First-principles data

crystal  symmetry  case  lab value  method  remark  E_f [eV/atom]
HfMgTi2Sb2  I4mm  -  -  PBEsol  -  -0.42
Sr4Ru2CoNiSi4  P1  -  -  PBEsol  -  -0.55
naphthalene (C10H8)  -  -  formation enthalpy 78.53 kJ/mol (298.15 K, combustion calorimetry)  HSE06+D3(BJ)  doubtful: it includes the strain energy of another functional's geometry  -0.02
MgBePb4S6  Cm  -  -  revTPSS  doubtful: it includes the strain energy of another functional's geometry  -0.69
P2AsSe2  C2/m, monoclinic  -  -  r2SCAN  doubtful: it includes the strain energy of another functional's geometry  0.07
Pd5Pt2Fe2  C2/m, monoclinic  ferromagnetic  -  PBEsol  -  -0.10
Sr2TaNbN2O4  P4cc  -  -  MACE-MPA-0 (machine-learned potential)  -  -2.41
Ti2SnHfS8  P3m1  -  -  rev-vdW-DF2  -  -1.27